{"compound": "Mn2AlSb", "space_group": "P21", "system": "(001) surface, 9.9 Å film", "method": "revPBE", "density of states within about 0.2 eV of the Fermi energy [states/eV per atom]": 0.655, "spin polarization near the Fermi level [%]": -43.60, "largest on-site spin moment [μB]": 3.715}
{"compound": "Zr2NbCN2", "space_group": "Imm2", "system": "(010) surface, 6.8 Å film", "method": "optB88-vdW", "density of states within about 0.2 eV of the Fermi energy [states/eV per atom]": 0.303}
{"compound": "Si2CGe", "space_group": "P3m1", "method": "DFT (LDA)", "density of states within about 0.2 eV of the Fermi energy [states/eV per atom]": 0.140}
{"compound": "TaNbAsP", "space_group": "Imm2", "method": "DFT-PBEsol", "density of states within about 0.2 eV of the Fermi energy [states/eV per atom]": 0.164, "⟨vF⟩ [10⁵ m/s]": 3.516, "Hill shear modulus [GPa]": 110.6, "VRH Young's modulus [GPa]": 279.5}
{"compound": "(111)-oriented Mg3Sc surface", "space_group": "Pm-3m", "system": "5.2 Å thin film", "method": "DFT-PBE", "density of states within about 0.2 eV of the Fermi energy [states/eV per atom]": 1.370}
{"compound": "PdSi", "space_group": "P4/nmm", "system": "(001) surface, 20.1 Å film", "method": "DFT-PBEsol", "remark": "doubtful", "density of states within about 0.2 eV of the Fermi energy [states/eV per atom]": 0.271}
{"compound": "(010)-oriented RuCoNi surface", "space_group": "P21/m", "system": "5.1 Å thin film", "method": "vdW-DF", "density of states within about 0.2 eV of the Fermi energy [states/eV per atom]": 1.627, "spin polarization near the Fermi level [%]": -15.91, "largest on-site spin moment [μB]": 1.595}
{"compound": "manganese arsenide (MnAs)", "space_group": "Pnma", "system": "(100)-oriented surface, 10.8 Å thin film", "method": "DFT-PBEsol", "density of states within about 0.2 eV of the Fermi energy [states/eV per atom]": 0.565, "spin polarization near the Fermi level [%]": -30.16, "largest on-site spin moment [μB]": 3.039}
{"compound": "B2 RhAl", "space_group": "Pm-3m", "system": "(110) surface, 10.6 Å film", "method": "DFT (LDA)", "density of states within about 0.2 eV of the Fermi energy [states/eV per atom]": 0.375}
{"compound": "(100)-oriented Lu2Al2GeSi surface", "space_group": "Imm2", "system": "5.9 Å thin film", "method": "DFT-PBE", "remark": "doubtful: the cell's symmetry or starting geometry may have kept it from a lower structure", "density of states within about 0.2 eV of the Fermi energy [states/eV per atom]": 0.675}
{"compound": "FeB", "space_group": "Cmcm", "method": "DFT-PBE", "density of states within about 0.2 eV of the Fermi energy [states/eV per atom]": 0.775, "⟨vF⟩ [10⁵ m/s]": 2.822, "spin polarization near the Fermi level [%]": -44.19, "largest on-site spin moment [μB]": 1.443, "experimental value": "FeB (Pnma): ordered moment = 1.1 μB (for Fe, 4 K, magnetisation)"}
{"compound": "SrMn2P2", "space_group": "P-3m1", "method": "DFT-r2SCAN", "density of states within about 0.2 eV of the Fermi energy [states/eV per atom]": 0.588, "spin polarization near the Fermi level [%]": -7.39, "largest on-site spin moment [μB]": 2.579}
{"compound": "(001)-oriented ordered Hf0.5Zr0.5N surface", "space_group": "Pmmn", "system": "16.5 Å thin film", "method": "DFT-PBE", "density of states within about 0.2 eV of the Fermi energy [states/eV per atom]": 0.338}
{"compound": "(11-20)-oriented 1H-CaAlSi surface", "system": "4.2 Å thin film", "method": "DFT-PBEsol", "density of states within about 0.2 eV of the Fermi energy [states/eV per atom]": 1.159}
{"compound": "(010)-oriented PdNiGeSi surface", "space_group": "P21/m", "system": "3.4 Å thin film", "method": "DFT-PBE", "density of states within about 0.2 eV of the Fermi energy [states/eV per atom]": 0.474}
{"compound": "(10-10)-oriented AuCuSb2 surface", "space_group": "P-3m1", "system": "7.4 Å thin film", "method": "DFT-PBEsol", "remark": "doubtful", "density of states within about 0.2 eV of the Fermi energy [states/eV per atom]": 0.290}
{"compound": "(0001)-oriented D019 Mg0.25Cd0.75 surface", "system": "7.6 Å thin film", "method": "DFT-PBE", "remark": "doubtful", "density of states within about 0.2 eV of the Fermi energy [states/eV per atom]": 0.384}
{"compound": "(100)-oriented CoPtGeSi surface", "space_group": "Pmn21", "system": "7.0 Å thin film", "method": "DFT-PBE", "density of states within about 0.2 eV of the Fermi energy [states/eV per atom]": 0.651}
{"compound": "(110)-oriented V2CB surface", "space_group": "P4/mmm", "system": "6.3 Å thin film", "method": "DFT-PBE", "density of states within about 0.2 eV of the Fermi energy [states/eV per atom]": 0.284}
{"compound": "Ta2NbN3", "space_group": "P-62c", "system": "(10-10) surface, 13.6 Å film", "method": "DFT-PBE", "density of states within about 0.2 eV of the Fermi energy [states/eV per atom]": 0.379}
{"compound": "Co", "system": "(0001) film, about 10 Å thick, with Ni for the outermost Co", "method": "DFT-PBEsol", "density of states within about 0.2 eV of the Fermi energy [states/eV per atom]": 1.190, "spin polarization near the Fermi level [%]": -73.07, "largest on-site spin moment [μB]": 1.708}
{"compound": "(11-20)-oriented Na6SiTe surface", "space_group": "P-6m2", "system": "13.3 Å thin film", "method": "DFT (LDA)", "density of states within about 0.2 eV of the Fermi energy [states/eV per atom]": 0.315}
{"compound": "(001)-oriented ZnTi4As4Se surface", "space_group": "I4/mmm", "system": "7.6 Å thin film", "method": "DFT-PBEsol", "density of states within about 0.2 eV of the Fermi energy [states/eV per atom]": 0.948}
{"compound": "TaWS4", "space_group": "Cm", "system": "free-standing 2D crystal, 2 layers thick", "method": "DFT (LDA)", "density of states within about 0.2 eV of the Fermi energy [states/eV per atom]": 0.313}
{"compound": "(010)-oriented FeB-type hafnium monosilicide surface", "system": "7.5 Å thin film", "method": "DFT-PBE", "density of states within about 0.2 eV of the Fermi energy [states/eV per atom]": 0.489}
{"compound": "LaRu2P2", "space_group": "I4/mmm", "method": "r2SCAN+rVV10", "density of states within about 0.2 eV of the Fermi energy [states/eV per atom]": 0.455}
{"compound": "(001)-oriented MnP-type zirconium monotelluride surface", "system": "10.6 Å thin film", "method": "WC", "density of states within about 0.2 eV of the Fermi energy [states/eV per atom]": 0.879}
{"compound": "(001)-oriented cubic palladium diselenide surface", "system": "9.4 Å thin film", "method": "rev-vdW-DF2", "density of states within about 0.2 eV of the Fermi energy [states/eV per atom]": 0.417}
{"compound": "face-centered cubic rhodium metal", "method": "BLYP", "density of states within about 0.2 eV of the Fermi energy [states/eV per atom]": 1.524, "⟨vF⟩ [10⁵ m/s]": 5.406}
{"compound": "auricupride (Cu3Au)", "method": "DFT-r2SCAN", "density of states within about 0.2 eV of the Fermi energy [states/eV per atom]": 0.287, "⟨vF⟩ [10⁵ m/s]": 9.060}
{"compound": "(100)-oriented YRu2Si2 surface", "space_group": "I4/mmm", "system": "8.3 Å thin film", "method": "r2SCAN+rVV10", "remark": "doubtful: the average over energy may be far from the value at the Fermi level itself, and can even change the other way", "density of states within about 0.2 eV of the Fermi energy [states/eV per atom]": 0.689}
{"compound": "fluorite-type CoSi2", "space_group": "Fm-3m", "system": "(110) surface, 9.5 Å film", "method": "DFT-PBE", "density of states within about 0.2 eV of the Fermi energy [states/eV per atom]": 0.557}